DFT results

MoCrO6 (Pm) | GGA-PBE (remark: doubtful) | hole effective mass m<sub>h</sub>* harmonically averaged over directions 2.192 m₀
HfNbNi2 (P4/mmm), at 9 GPa | r²SCAN | N(E<sub>F</sub>) 0.981 states/eV per atom
TaMo<sub>3</sub>S<sub>6</sub>Se<sub>2</sub> (P3m1, No. 156), -1.5% (0001) biaxial strain | PBE+D3(BJ) | V/N 17.8 A^3/atom
Nowotny–Juza lithium zinc phosphide, +0.75% axial strain in the [110] direction | GGA-PBEsol | V/N 15.3 A^3/atom [lab value: unstrained LiZnP (F-43m): volume 16.08 Å³/atom (diffraction)]